formula, symmetry, system, theory, remark, result, experimental value
ScH2F, P4/mmm, -, optB88-vdW, -, calculated Eg (direct) 2.209 eV, -
PbSiGe2, R3m, -2% biaxial strain in the (11-20) plane, PET-OMAD-S (machine-learned potential), -, E_strained − E_unstrained 5.710 meV/atom; mean biaxial stress (tension positive) -1.872 GPa, -
YGaN2, "R-3m, rhombohedral", -, PET-OMat-S (machine-learned potential), without LO-TO splitting, highest Γ-point phonon frequency 558 cm-1, -
Ruddlesden-Popper Sr2TiO4, -, -, PET-OMat-S (machine-learned potential), -, volume 13.9 Å3/atom, volume = 13.58 Å³/atom (diffraction)